HSEsol run on Cr2IBr5, two-dimensional structure, in-plane εxx = εyy = +2% finished: computed band-gap energy = 2.8 eV
DFT (PBE) run on CdZnO2 (space group P-4m2, #115) finished: average volume per atom = 14 A^3/atom
DFT (PBE) run on Fe2CoPd (space group P4/mmm, #123) finished: magnetic moment per atom = 1.9 Bohr magnetons per atom
DFT (PBEsol) run on KMgYN2 (space group P-4m2, #115) finished: static dielectric constant κ = 13
TASK run on PbSi3C4 (space group P3m1, #156) finished: effective mass of electrons = 0.33 mₑ
GW (G0W0 from PBE) run on β-SiC finished: computed band-gap energy = 2.2 eV; vs measured: band gap = 2.3 eV
SCAN run on MoSSe, sheet, +1.5% biaxial strain in its plane finished: EA = 4.4 eV
DFT (PBEsol) run on MnNi3N (space group P4/mmm, #123) (remark: doubtful) finished: ΔEf = -0.1 eV per atom